{"formula": "orthorhombic germanium monosulfide", "sg": "Pnma, orthorhombic", "case": "ε_biax = -1.5% in the (100) plane", "xc": "GW (G0W0@PBE)", "calculated energy band gap [eV]": 1.02, "observed": "unstrained GeS (Pnma): band gap = 1.8 eV (300 K)"}
{"formula": "LaPd2Ge2", "sg": "I4/mmm, tetragonal", "case": "+2% [100] uniaxial strain", "xc": "DFT-PBE", "calculated energy band gap [eV]": 0.00, "observed": "unstrained LaPd2Ge2 (I4/mmm): band gap = 0 eV (a metal, no gap)"}
{"formula": "GeSi11", "sg": "Cm, monoclinic", "case": "ε_biax = +2.4% in the (001) plane", "xc": "DFT-PBEsol", "calculated energy band gap [eV]": 0.17}
{"formula": "ordered Cs0.75Rb0.25Cl", "sg": "Cmmm, orthorhombic", "case": "ordering with Cmmm symmetry, 33% of pairs unlike", "xc": "DFT-PBEsol", "calculated energy band gap [eV]": 4.75}
{"formula": "TaNbMo2Ir4Si4", "sg": "Pm, monoclinic", "xc": "DFT-PBEsol", "calculated energy band gap [eV]": 0.00}
{"formula": "CaBi2SnO6", "sg": "R-3, rhombohedral", "case": "ε_biax = -0.75% in the (0001) plane", "xc": "DFT-HSE06", "calculated energy band gap [eV]": 3.90}
{"formula": "Cr2Nb2C3", "sg": "I4/mmm", "xc": "DFT-PBE", "calculated energy band gap [eV]": 0.00}
{"formula": "molybdenum dibromide dioxide", "sg": "Cc, monoclinic", "case": "+1.5% shear, axes [001] and [010]", "xc": "DFT (LDA)", "calculated energy band gap [eV]": 0.45}
{"formula": "ordered Cd0.125Zn0.875O", "sg": "Amm2, orthorhombic", "xc": "DFT-PBEsol", "calculated energy band gap [eV]": 0.39}
{"formula": "Na6SbBi", "sg": "P-6m2, hexagonal", "case": "+2% [0001] uniaxial strain", "xc": "PBE0", "calculated energy band gap [eV]": 1.13}
{"formula": "alpha-manganese sulfate", "case": "+1.6% [010] uniaxial strain", "xc": "DFT-PBE", "calculated energy band gap [eV]": 1.54}
{"formula": "In2Ga3Al3N8", "sg": "Pm", "case": "-1.5% biaxial strain in the (001) plane", "xc": "HSE06@PBE", "calculated energy band gap [eV]": 2.21}
{"formula": "palmierite-type strontium orthovanadate", "xc": "DFT (LDA)", "calculated energy band gap [eV]": 3.59, "observed": "band gap = 3.45 eV (powder, 295 K, UV-visible diffuse reflectance)"}
{"formula": "InAlGa2S6", "sg": "Cm", "xc": "HSE06@PBE", "calculated energy band gap [eV]": 2.51}
{"formula": "K2LaScTe4", "sg": "C2/m, monoclinic", "case": "constrained to the K2LaYTe4 lattice", "xc": "DFT-PBEsol", "calculated energy band gap [eV]": 1.12}
{"formula": "ordered Mg0.5Hg0.5S", "sg": "P-4m2, tetragonal", "case": "constrained to the CdHgS2 lattice", "xc": "DFT (LDA)", "calculated energy band gap [eV]": 0.72}
{"formula": "B2 RuTi", "sg": "Pm-3m, cubic", "xc": "SCAN", "calculated energy band gap [eV]": 0.00, "observed": "band gap = 0 eV (B2, a metal, no gap)"}
{"formula": "ordered W0.25Mo0.75N", "sg": "Cmce, orthorhombic", "xc": "DFT-r2SCAN", "calculated energy band gap [eV]": 0.00}
{"formula": "Cd2Sn2S2TeSe", "sg": "Pmm2, orthorhombic", "xc": "DFT-HSE06", "calculated energy band gap [eV]": 0.00}
{"formula": "LaTiGe", "sg": "P4/nmm, tetragonal", "case": "constrained to the YTiGe lattice", "xc": "DFT-PBEsol", "calculated energy band gap [eV]": 0.00}
{"formula": "YLuO3", "sg": "P3m1, trigonal", "case": "ε_biax = +1% in the (11-20) plane", "xc": "HSE06@PBE", "calculated energy band gap [eV]": 5.85}
{"formula": "selenium disulfide", "sg": "C2, monoclinic", "case": "external pressure of 1 GPa", "xc": "HSE06@PBE", "calculated energy band gap [eV]": 1.93}
{"formula": "CoNiSn2", "sg": "Pmm2, orthorhombic", "case": "+2.4% [100] uniaxial strain", "xc": "DFT-PBE", "calculated energy band gap [eV]": 0.00}
{"formula": "ilmenite-type MgGeO3", "sg": "R-3", "case": "at 2.5 GPa", "xc": "HSE06@PBE", "calculated energy band gap [eV]": 5.99, "observed": "MgGeO3 (Pbca) at ambient pressure: optical gap = 5.68 eV (polycrystal, 295 K, diffuse reflectance)"}
{"formula": "SnGeSi2O8", "sg": "Pm, monoclinic", "case": "ε_biax = +1% in the (010) plane", "xc": "HSE06@PBE", "calculated energy band gap [eV]": 3.71}
{"formula": "Rb2GeSe3", "sg": "C2/m, monoclinic", "xc": "DFT-PBEsol", "calculated energy band gap [eV]": 1.42}
{"formula": "Ba3La2S6", "sg": "I4/mmm, tetragonal", "xc": "DFT-PBEsol", "calculated energy band gap [eV]": 2.07}
{"formula": "ordered In0.5Ga0.5Se", "sg": "P-6m2, hexagonal", "xc": "GW (G0W0@PBE)", "calculated energy band gap [eV]": 1.04}
{"formula": "LiBiTiSnO6", "sg": "R3, rhombohedral", "case": "+2.25% [11-20] uniaxial strain", "xc": "DFT-PBE", "calculated energy band gap [eV]": 2.21}
{"formula": "gadolinium monoxide", "sg": "R3m, rhombohedral", "xc": "DFT (LDA)", "calculated energy band gap [eV]": 0.00}
{"formula": "titanium orthosilicate", "sg": "Cmmm, orthorhombic", "xc": "GW (G0W0@PBE)", "calculated energy band gap [eV]": 2.79}
{"formula": "strontium cerate", "sg": "P3m1, trigonal", "case": "ε_biax = -2% in the (0001) plane", "xc": "DFT-PBE", "calculated energy band gap [eV]": 1.95}